We ran PET-OMAD-S (machine-learned potential) on CsCl-type CsI (Pm-3m) and found that its cell volume per atom is 45.6 Å³ per atom. Experimentally, CsI (Pm-3m) has a volume of 47.62 Å³/atom (diffraction).